LDA gives a (11-20)-oriented surface of Ga4 In1 P2 Sb3 (R3m, No. 160) (8.4 Å film) an E_vac − E_CBM of 4.16 eV. LDA predicts that a (11-20)-oriented surface of Pb1 S1 Se1 Sn1 (R3m, No. 160) (6.3 Å film) (remark: doubtful: the cells may differ in a second way, such as a distortion that only some of them made, so their differences needn't come from the stated change) has an E_vac − E_CBM of 4.06 eV. PBEsol predicts that a (1 1 0)-oriented surface of F1 La1 O4 Te1 (C2/m, No. 12) (11.8 Å film) has an E_vac − E_CBM of 5.66 eV. revTPSS gives a (1 1 0)-oriented surface of As1 Na1 Sr1 (F-43m, No. 216) (15.1 Å film) an E_vac − E_CBM of 2.52 eV. LDA predicts that a (1 0 0)-oriented surface of Ag1 B1 Hg2 Se4 (I-4, No. 82) (11.5 Å film) has an E_vac − E_CBM of 5.03 eV. r2SCAN gives a (0 1 0)-oriented surface of LiC2HO2 (P-1, No. 2) (4.7 Å film) an E_vac − E_CBM of 3.12 eV. GAM predicts that a (1 1 0)-oriented surface of Hg1 S3 Zn2 (Cmc2_1, No. 36) (7.6 Å film) has an E_vac − E_CBM of 3.97 eV. PBEsol gives a (11-20)-oriented surface of Hg1 K4 P2 (R-3m, No. 166) (5.6 Å film) an E_vac − E_CBM of 1.51 eV. PBEsol+D3 gives a (1 1 0)-oriented surface of Be1 H2 (I-42d, No. 122) (13.9 Å film) an E_vac − E_CBM of 3.98 eV. SCAN+rVV10 gives a (0 1 0)-oriented surface of Br1 F2 Hg1 Rb1 (P2_1/m, No. 11) (9.7 Å film) an E_vac − E_CBM of 3.70 eV. PBEsol predicts that a (11-20)-oriented surface of Lu1 Na1 O2 (R-3m, No. 166) (9.9 Å film) has an E_vac − E_CBM of 1.78 eV. MVS predicts that a (0 1 0)-oriented surface of Al2 As1 In1 P2 (Cm, No. 8) (6.0 Å film) has an E_vac − E_CBM of 4.81 eV. r²SCAN+D3(BJ)-ATM gives a (11-20)-oriented surface of delafossite ScCuO2 (R-3m, No. 166) (8.0 Å film) an E_vac − E_CBM of 1.66 eV. mTASK predicts that the (101) surface of Rb2PdI6 (I4/m) (19.0 Å film) has an E_vac − E_CBM of 4.81 eV. PBEsol+D3(BJ) predicts that a (0 0 1)-oriented surface of Ag1 Cs1 Se4 (P2_12_12_1, No. 19) (13.9 Å film) has an E_vac − E_CBM of 2.58 eV. rVV10 predicts that an atomically thin sheet of Ge1 Te4 Ti1 (Cmc2_1, No. 36) (2 layers) has an E_vac − E_CBM of 4.41 eV. HISS predicts that the (010) surface of Cu2GeS2Se (Imm2) (11.2 Å film) has an E_vac − E_CBM of 4.37 eV. PBEsol predicts that the (11-20) surface of MgCd4S2Te3 (R3m) (8.8 Å film) has an E_vac − E_CBM of 4.05 eV. LDA gives the (001) surface of YAgSnTe3 (P21/m) (9.4 Å film) an E_vac − E_CBM of 4.44 eV. PBEsol predicts that a sheet of SbS2 has an E_vac − E_CBM of 3.50 eV. HSE03 gives an atomically thin sheet of Cl2 Hf1 S2 an E_vac − E_CBM of 4.07 eV. PBEsol gives a (110)-oriented slab of As1 B1 (about 12 Å thick) an E_vac − E_CBM of 5.05 eV. LDA gives a sheet of InPbClI2 (Cmcm) (3 layers) an E_vac − E_CBM of 3.65 eV. r2SCAN predicts that the (001) surface of K2CdSnS4 (I-42m) (13.4 Å film) has an E_vac − E_CBM of 5.51 eV. LDA gives an atomically thin sheet of ordered GaTe0.5Se0.5 (P3m1, No. 156) (3 layers) (remark: doubtful) an E_vac − E_CBM of 3.95 eV. optPBE-vdW gives the (11-20) surface of SrTe (P63/mmc) (11.5 Å film) an E_vac − E_CBM of 2.96 eV. In the lab, SrTe (Fm-3m) shows an electron affinity of 2.4 eV (temperature dependence of conductivity and thermionic emission). PBEsol gives the (010) surface of Ga4AlP4Sb (Cm) (5.9 Å film) an E_vac − E_CBM of 5.07 eV. HSE06 predicts that a (0 0 1)-oriented surface of F1 O3 Se1 Y1 (P2_1/c, No. 14) (7.0 Å film) has an E_vac − E_CBM of 1.35 eV. HSE06 gives a (1 0 0)-oriented surface of Cu2 Ga1 In1 Se2 Te2 (C2, No. 5) (14.7 Å film) an E_vac − E_CBM of 3.61 eV. PBEsol predicts that a (11-20)-oriented surface of As2 Cd2 Ra1 (P-3m1, No. 164) (9.1 Å film) has an E_vac − E_CBM of 3.43 eV. HISS predicts that the (100) surface of SnGe4C (I-4m2) (3.8 Å film, hydrogen-capped) (remark: doubtful: this k-mesh is coarse for a metal) has an E_vac − E_CBM of 3.52 eV. HSE06 gives a (110) film of CdZnS2 (about 10 Å thick ({21-30} on the underlying hexagonal axes)) an E_vac − E_CBM of 3.76 eV.